{"compound": "MnO2", "space_group": "Pbcn", "method": "r2SCAN+U+rVV10", "E_f [eV/atom]": -1.8, "observed": "MnO2 (Braunstein): formation enthalpy -1.8 eV/atom (298 K)"}
{"compound": "TeS2", "space_group": "C2", "method": "r2SCAN+rVV10", "E_f [eV/atom]": 0.1}
{"compound": "NaLi3N4", "space_group": "Cmmm", "method": "r²SCAN", "E_f [eV/atom]": -0.3}
{"compound": "AlB2-type U2Ti", "method": "r²SCAN", "E_f [eV/atom]": -0.1}
{"compound": "SrCaIrH5", "space_group": "P4/nmm", "method": "r²SCAN", "E_f [eV/atom]": -0.7}
{"compound": "CsCuF4", "space_group": "P4/mmm", "method": "HSE", "E_f [eV/atom]": -2.0}
{"compound": "cubic CaHfF6", "method": "r2SCAN0", "E_f [eV/atom]": -4.2}
{"compound": "LiFePdF6", "space_group": "P-421m", "method": "r2SCAN+U", "E_f [eV/atom]": -2.3}
{"compound": "CsLuI4", "space_group": "P2/c", "method": "HSEsol", "E_f [eV/atom]": -1.6}
{"compound": "α-SrSiO3", "space_group": "C2/c", "method": "r2SCAN0", "E_f [eV/atom]": -3.3, "observed": "formation enthalpy -1633 kJ/mol (298 K, Kubaschewski's thermochemical tables)"}
{"compound": "Na3AgO2", "space_group": "Ibam", "method": "r2SCAN+rVV10", "E_f [eV/atom]": -1.2}
{"compound": "CuAs2O4", "space_group": "P42/mbc", "method": "r2SCAN+rVV10", "E_f [eV/atom]": -1.2}
{"compound": "Ni7Cr2O10", "space_group": "C2/m", "method": "r2SCAN+U", "E_f [eV/atom]": -1.5}
{"compound": "K3Rh8Sb8", "space_group": "I4/mmm", "method": "r2SCAN+rVV10", "E_f [eV/atom]": -0.5}
{"compound": "Sc3PbN", "space_group": "Pm-3m", "method": "GGA-PBE", "E_f [eV/atom]": -1.0}
{"compound": "PICl6", "space_group": "P-421m", "method": "r2SCAN+D4", "E_f [eV/atom]": -0.7}